First-principles data

MoCr$_{2}$ZrN$_{4}$ (P3m1, trigonal)
functional: PET-OMat-S (machine-learned potential)
remark: not the ground state
E$_{form}$: -0.68 eV atom⁻¹

Pb$_{2}$Si$_{6}$CGe$_{7}$ (P3m1, trigonal), under 0.5 GPa pressure
functional: r2SCAN
near-Fermi-level density of states (DOS, window half-width ≈ 0.4 eV): 0.162 states/eV per atom

K$_{3}$Cl$_{2}$Br (P$\bar{6}$m2, hexagonal)
functional: PBE
ρ: 2.191 g/cm3
mean NN distance: 3.220 Å
a-axis lattice constant: 4.440 Å
c-axis length: 11.90 Å
average K-site bond length (6 nearest neighbors): 3.242 Å

layered perovskite Sr2RuO4 (I4/mmm), +0.8% biaxial strain in the (001) plane
functional: PBE
magnetic moment: 0.09 μB per atom

W$_{2}$S$_{3}$Se, sheet, uniaxial ΔL/L$_{0}$ = -1% along the in-plane direction orthogonal to a shortest lattice vector
functional: HSE06
remark: doubtful
IP: 5.69 eV

ReMoS2Te2 (P3m1), -1% biaxial strain in the (0001) plane
functional: PBE+D3(BJ)
ε$_{⊥}$ (normal to the (0001) plane): 0.618 %

CdCrSe2 (R3m)
functional: SevenNet-0 (machine-learned potential)
average volume per atom: 27.1 Å3/atom

MnP-type NiSi, biaxial ε$_{∥}$ = +3%, (001) plane
functional: PBE
min. optical phonon freq. at Γ (imag. as negative): 142.9 cm-1

Ni$_{3}$PtSiGe$_{3}$ (Pm, monoclinic)
functional: vdW-DF2
near-Fermi-level density of states (DOS, window half-width ≈ 0.2 eV): 0.426 states/eV per atom

InScN$_{2}$ (P4/mmm, tetragonal)
functional: PBE
c$_{33}$: 274.6 GPa
c$_{44}$: 125.5 GPa

Ca4NaAsO3 (P-6m2)
functional: RPBE
orientationally averaged effective hole mass (harmonic average): 2.517 m₀

ordered InGa0.5Al0.5O3 (No. 187)
functional: SevenNet-0 (machine-learned potential)
E$_{form}$: -2.03 eV atom⁻¹

MoVTi$_{2}$N$_{2}$ (Imm2, orthorhombic)
functional: PBEsol
average volume per atom: 11.7 Å3/atom

SiGeO$_{4}$ (Cmmm, orthorhombic)
functional: PBE
a-axis lattice constant: 6.110 Å
cell parameter along the b axis: 6.182 Å
c-axis length: 2.791 Å
ρ: 5.188 g/cm3
mean NN distance: 1.820 Å

wurtzite CdS
functional: r2SCAN
Hill shear modulus: 16.79 GPa
VRH Young's modulus: 46.14 GPa
c$_{11}$: 84.65 GPa
c$_{12}$: 52.53 GPa
c$_{13}$: 45.07 GPa
lab value: shear modulus 15 GPa, Young's modulus 45 GPa, C11 84.32 GPa (hexagonal, single crystal), C12 54 GPa, C13 47.5 GPa (hexagonal, single crystal, 298 K)

TaW2Mo2 (C2/m), -0.8% biaxial strain in the (001) plane
functional: PBEsol
near-Fermi-level density of states (DOS, window half-width ≈ 0.2 eV): 0.436 states/eV per atom
strain-induced change in total energy: 2.983 meV atom⁻¹
average in-plane stress (σ$_{xx}$ + σ$_{yy}$)/2 (tensile > 0): -3.712 GPa

Ga$_{4}$Fe$_{2}$WMoGe$_{4}$ (I$\bar{4}$2m, tetragonal)
functional: LDA
E$_{form}$: -0.03 eV atom⁻¹

TiWN2 (P-6m2), -1% biaxial strain in the (0001) plane
functional: r2SCAN
remark: doubtful: the average over energy may be far from the value at the Fermi level itself, and can even change the other way
near-Fermi-level density of states (DOS, window half-width ≈ 0.2 eV): 0.391 states/eV per atom

ZrN (P63/mmc), -1.5% biaxial strain in the (0001) plane, other dimensions held
functional: r2SCAN
near-Fermi-level density of states (DOS, window half-width ≈ 0.2 eV): 0.267 states/eV per atom

ZrPdP$_{2}$ (P4/nmm, tetragonal)
functional: r2SCAN
near-Fermi-level density of states (DOS, window half-width ≈ 0.2 eV): 0.496 states/eV per atom

Ge$_{3}$Si$_{3}$N$_{8}$ (Pm, monoclinic), biaxial ε$_{∥}$ = -1.5%, (100) plane
functional: LDA
remark: doubtful
orientationally averaged effective hole mass (harmonic average): 1.614 m₀

ZnAuMn$_{6}$N$_{2}$ (P4/mmm, tetragonal)
functional: SevenNet-0 (machine-learned potential)
Hill shear modulus: 39.76 GPa
VRH Young's modulus: 96.90 GPa
c$_{11}$: 144.7 GPa
c$_{12}$: 23.48 GPa
c$_{13}$: 12.40 GPa
c$_{33}$: 132.1 GPa

Co$_{4}$N (Pm$\bar{3}$m, cubic), FM ordering
functional: r2SCAN
remark: doubtful: it includes the strain energy of another functional's geometry
E$_{form}$: 0.05 eV atom⁻¹

Bi$_{3}$AsSe$_{6}$, sheet, uniaxial Δa/a$_{0}$ = +1.2%, with a the shortest lattice vector
functional: PBE
remark: doubtful
orientationally averaged effective hole mass (harmonic average): 1.377 m₀